First-principles data

1. Tm4Ni2C5 (space group Pmm2): r²SCAN bulk elastic modulus 152 GPa
2. tetragonal SrO2 (space group No. 139): AFQMC on cohesion (with the RPA's size correction) E_coh (AFQMC) 4.509 eV atom⁻¹, correlation fraction of the cohesive energy (E_coh^corr/E_coh) 47 %
3. tetragonal Ba2CeTa2N6 (space group No. 139): r²SCAN rigidity modulus 67 GPa, Young's modulus of elasticity 173 GPa
4. Ca2H3Cl (space group P-3m1): r²SCAN bulk elastic modulus 48 GPa
5. monoclinic Cu2CdGeTe2Se2 (space group No. 5): r²SCAN volume 26 Å3/atom
6. cubic Ti6Rh7Al16 (space group No. 225): PBEsol D_calc 5.51 g/cm³, Fermi-level density of states 0.59 per eV per atom
7. monoclinic NdP5(110) (space group No. 11): r²SCAN E_surf 0.8 J/m2
8. orthorhombic NdFe2Al(001) (space group No. 51): r²SCAN electron work function 3.2 eV
9. tetragonal LiGdCl4 (space group No. 88): r2SCAN+rVV10 volume 23 Å3/atom; vs expt.: volume = 22.91 Å³/atom (diffraction)
10. orthorhombic SrAu2SnS4 (space group No. 23): r2SCAN+rVV10 volume 25 Å3/atom
11. orthorhombic ScAlTe3 (space group No. 40): diffusion Monte Carlo on cohesion (with LDA's fixed nodes) diffusion Monte Carlo cohesive energy 3.93 eV atom⁻¹
12. monoclinic TiPN3(110) (space group No. 15): r²SCAN E_surf 1.3 J/m2
13. BaHgS2 (space group Pmc21): r2SCANh formation energy -1.4 eV atom⁻¹
14. A15 Mo3Ge(211): r²SCAN electron work function 4.2 eV
15. rhombohedral Sc4Ir3(4-3-11) (space group No. 148): r²SCAN E_surf 1.5 J/m2
16. orthorhombic CuCrRhSe4 (space group No. 74): r²SCAN formation energy -0.6 eV atom⁻¹
17. tetragonal CaSiAs2 (space group No. 122): diffusion Monte Carlo on cohesion (with LDA's fixed nodes, against r2SCAN) diffusion Monte Carlo correction to the cohesive energy -0.07 eV atom⁻¹
18. orthorhombic K2S3 (space group No. 36): r²SCAN rigidity modulus 11 GPa, Young's modulus of elasticity 27 GPa
19. tetragonal ZnIn2SnSb4 (space group No. 121): r2SCAN+rVV10 formation energy -0.1 eV atom⁻¹
20. tetragonal K2SiN2 (space group No. 122): AFQMC on cohesion (against r2SCAN) AFQMC correction to the cohesive energy 0.03 eV atom⁻¹
21. cubic Mg3ZnS4(210) (space group No. 215): r²SCAN E_surf 0.9 J/m2
22. orthorhombic FeAlCrO4 (space group No. 74): r²SCAN total magnetic moment per atom 0.1 Bohr magnetons per atom
23. CuNbO3 (space group C2/m): r2SCANh volume 14 Å3/atom; vs expt.: volume = 13.54 Å³/atom (diffraction)
24. tetragonal ScMnPt6 (space group No. 123), double counting: fixed, bands: pbesol, kelvin: 600: PBEsol+DMFT at 600 K with a fixed double counting magnetic-ion contribution to the states at the poorer edge of the DMFT gap (0 if there is no gap or a wide band sets it) 0.00 %